First-principles data

With optB88-vdW, we obtain for Li6S2Se (#139) an orientationally averaged effective hole mass (harmonic average) of 0.760 m_0.
With r²SCAN+D3(BJ)-ATM, we obtain for Ga3GeCN3 (Pm) (remark: without LO-TO splitting) a maximum zone-center phonon frequency (no LO-TO splitting) of 759 cm-1.
Calculations on GaB3N3As (#156) with DFT (PBEsol) yield a N(E) within ~0.2 eV of E_F of 0.102 states/eV per atom, a VRH shear modulus G of 113.4 GPa, a VRH Young's modulus of 289.5 GPa, an elastic constant C11 of 331.0 GPa, an elastic constant C12 of 168.3 GPa and an elastic constant C13 of 96.17 GPa.
Calculations on Al3Ag2La (#191) with DFT (r2SCAN) yield a N(E) within ~0.2 eV of E_F of 0.266 states/eV per atom, an orientationally averaged unscreened plasma frequency of 4.427 eV, a Drude plasma frequency for light polarized in the basal plane of 4.573 eV, a Drude plasma frequency for light polarized along c of 4.119 eV, a mean ρ_0 × λ over crystal directions of 18.88 10⁻¹⁶ Ω m² and a ρλ perpendicular to the c-axis of 17.30 10⁻¹⁶ Ω m².
With DFT (PBEsol), we obtain for InGa4N2As3 (R3m) an incompressibility of 86 GPa.
Calculations on antifluorite K2O (Fm-3m) with DFT (r2SCAN) yield a calculated smallest direct gap of 2.748 eV.
Calculations on PdCs2Br4 (#139) (constrained to the Rb2PdBr4 lattice) with DFT (PBEsol) yield a frequency of the lowest Γ-point optical mode (negative values denote imaginary frequencies) of 11.07 cm-1, a mean high-frequency relative permittivity of 3.298 and a n_∞ (orientational average) of 1.816.
With r²SCAN+D3(BJ), we obtain for La3N2 (#166) (constrained to the Y3N2 lattice) a N(E) within ~0.2 eV of E_F of 0.362 states/eV per atom.
With MACE-MPA-0 (machine-learned potential), we obtain for Sc3SiN (#127) an incompressibility of 116 GPa.
Calculations on AgIn (P-1) with hybrid DFT (HSE06) (remark: doubtful) yield a mean Fermi speed of 10.83 10⁵ m/s.
With PET-OMAD-S (machine-learned potential), we obtain for Ge3TiO8 (#47) an incompressibility of 222 GPa.
Calculations on Ga3ZnZr2 (#166) with DFT (r2SCAN) yield a cell parameter a of 5.257 angstrom, a lattice parameter c of 12.65 angstrom, a crystal density of 7.521 g cm⁻³ and an average nearest-neighbor distance ⟨d_NN⟩ of 2.745 angstrom.
With DFT (LDA), we obtain for CdSrRb2As2 (#115) a CBM effective mass of 0.10 m_0.
With PET-OMAD-S+D3(BJ) (machine-learned potential), we obtain for orthorhombic tridymite (SiO2) (C2221) (+2% biaxial strain in the (100) plane, other dimensions held) a strain energy of 3.372 meV/atom and a mean biaxial stress (tension positive) of 1.849 GPa.
Calculations on Al3InB2Sb6 (#156) with DFT (PBEsol) yield a frequency of the lowest Γ-point optical mode (negative values denote imaginary frequencies) of 27.41 cm-1.
Calculations on NbSi2 (#11) with vdW-DF yield a calculated energy band gap of 0.00 eV. In the lab, NbSi2 (P6222) shows a band gap of 0 eV (a metal, no gap).